Task: estimate the HSE06 result for trigonal Zr2C (dizirconium carbide) in P-3m1.
Answer: volume 17.3 Å³/atom

Task: estimate the HSE06+D3(BJ) result for orthorhombic C5H10CdN4O4S2 in P212121.
Answer: volume 10.9 Å³/atom

Q: What does WC give for cubic Pd6Ag2B in Fm-3m?
A: The volume is 14.5 Å³/atom.

Q: What does optPBE-vdW give for tetragonal ZrNiGe in P4/nmm (under an applied pressure of 10 GPa)?
A: The volume is 15.2 Å³/atom.

Task: estimate the PET-OMAD-S (machine-learned potential) result for tetragonal Ni2B (dinickel boride) in I4/mcm.
Answer: volume 8.5 Å³/atom
In the lab, Ni2B (I4/mcm) shows a volume of 8.82 Å³/atom (diffraction).

Q: What does PBEsol give for monoclinic Ti2HfMoC4 in C2/m (biaxial ε_∥ = +1.5%, (001) plane)?
A: The volume is 10.7 Å³/atom.

Task: estimate the r2SCAN result for LiNbO3-type zinc metatitanate in R3c.
Answer: volume 10.3 Å³/atom

Task: estimate the HSE06 result for monoclinic Mg2SeTe in Cm (ordered P3m1 structure).
Answer: volume 29.8 Å³/atom